Ti3VC2Ge2 (space group P3m1) by DFT (PBEsol) -> heat of formation -0.83 eV atom⁻¹
SnGe8Pb3 (space group Pmm2) by r2SCAN meta-GGA -> average DOS within approximately ±0.4 eV of the Fermi level 0.141 states/eV per atom
Mg2Zn3O5 (space group R3m) by HSE06 hybrid DFT -> unit cell dimension a 3.233 Å, lattice parameter c 39.42 Å, density 4.535 g cm⁻³, average nearest-neighbor distance 1.972 Å
PtAg2Cu3 (space group P2/m) by r2SCAN+rVV10 -> average DOS within approximately ±0.2 eV of the Fermi level 0.299 states/eV per atom
Cs2Be2Br5Cl (space group Cm) by HSE06 hybrid DFT -> calculated E_g 6.06 eV
ScInN2 (space group C2/m) by EV93 (remark: doubtful) -> reciprocal of the direction-averaged inverse hole effective mass 0.630 mₑ
Ag3BiTe4 (space group I-42m) by DFT (PBEsol) -> bulk modulus B_0 47 GPa
YInGa2N4 (space group I-4), -2.4% biaxial strain in the (001) plane by r2SCAN meta-GGA (remark: without LO-TO splitting) -> ω_max(Γ) 649 cm-1
Zn2SnGeN4 (space group I-4), -1% uniaxial strain along [001] by HSE06 hybrid DFT -> calculated direct gap E_g,dir 2.034 eV
MgY2Co2 (space group Immm), at 1.5 GPa by r2SCAN meta-GGA (remark: without LO-TO splitting) -> ω_max(Γ) 275 cm-1
ScIn2N3 (space group P-3m1), -2.25% biaxial strain in the (0001) plane, other dimensions held by PBEsol0 -> calculated direct gap E_g,dir 3.107 eV
MgZn7S7Se (space group P3m1) by Hartree-Fock -> mean atomic volume 22.4 Å³ per atom
Ge3TiO8 (space group Pmmm) by PET-OMAD-S (machine-learned potential) -> Hill-averaged shear modulus G_H 116.8 GPa, Young's modulus (Voigt–Reuss–Hill average) 298.2 GPa, VRH Poisson's ratio 0.276, isotropic aggregate V_P 8.188 km/s, v_t (polycrystal) 4.553 km/s, elastic-constant Debye temperature T_D 708.6 K
niobium arsenide (space group P4/nmm) by r2SCAN meta-GGA (remark: without LO-TO splitting) -> ω_max(Γ) 237 cm-1; vs measured: NbAs (I41md): highest zone-centre phonon 268 cm⁻¹ (at room temperature, by Raman spectroscopy, on a single crystal)
calcium hexafluorotitanate (space group Fm-3m) by r2SCAN+D3(BJ) -> heat of formation -3.91 eV atom⁻¹
Ag4IClBr2 (space group I-4) by HISS -> elastic-constant Debye temperature T_D 100.9 K